cubic Laves phase Co$_2$Sc by AM05 -> cell parameter a 6.734 Å; vs lab value: a = 6.921 Å (C15 Cu2Mg type)
NaCl-type BaO, structure relaxed at the r²SCAN level by DFT-PBEsol (remark: on the structure from r²SCAN, of the electrons alone, at long wavelengths) -> optical refractive index 2.06, birefringence δ 0.000; vs lab value: refractive index 1.98 (rock-salt, at 589 nm)
orthorhombic Ca$_2$Ge by DFT (LDA) -> volume 26 Å3/atom; vs lab value: Ca2Ge (P63mc): volume 31.39 Å³/atom (diffraction)
Cu3SbSe3 in Pnma by DFT-r2SCAN -> formation enthalpy -0.2 eV per atom; vs lab value: formation enthalpy -164 kJ/mol (at 298 K, by electromotive force measurements)
ErPO$_4$ in I4$_1$/amd, #141 by DFT-HSE06 (remark: 4f levels left out) -> computed band gap E$_g$ 8.1 eV
inverse spinel In$_2$MgS$_4$ in Imma, #74 by r2SCAN+rVV10 -> formation enthalpy -1.1 eV per atom
Nb$_2$K$_3$AsSe$_{11}$ in Cc, #9 by r2SCAN-L -> formation enthalpy -0.8 eV per atom
Sn$_2$P$_2$S$_6$ in Pc, #7 by r2SCAN+rVV10, corrected for spin-orbit coupling -> computed direct gap E$_g$^dir 2.24 eV
NiSO$_4$·H$_2$O in C2/c, #15 by DFT-HSE06 -> volume 10 Å3/atom; vs lab value: volume 9.53 Å³/atom (diffraction)
tetragonal TiBaO$_3$ in P4mm, #99, structure relaxed at the r²SCAN level by HSE06 with spin-orbit coupling -> computed direct gap E$_g$^dir 3.72 eV; vs lab value: smallest direct gap 3.05 eV (298 K, optical absorption)
delafossite AlCuO$_2$ in R$\bar{3}$m, #166 by DFT (LDA) -> ε$_{inf}$ 5.69; vs lab value: electronic permittivity 5.1 (single crystal, in the basal plane, fit to refractive-index dispersion from interference fringes)
intermetallic LaCu$_2$ in P6/mmm, #191 by r2SCANh -> volume 21 Å3/atom; vs lab value: volume 20.81 Å³/atom (diffraction)
GdRh2Si2 in I4/mmm by DFT-HSE06 -> spin magnetic moment μ$_S$ on the gadolinium atom 7.14 μB
erlichmanite (OsS$_2$) by vdW-DF-cx -> formation enthalpy -0.5 eV per atom; vs lab value: formation enthalpy -145 kJ/mol (cubic, 298 K)
AuCl3 in P21/c by vdW-DF-cx -> computed direct gap E$_g$^dir 1.26 eV
double perovskite TaAlCa$_2$O$_6$ by r2SCAN+D4 -> volume 11 Å3/atom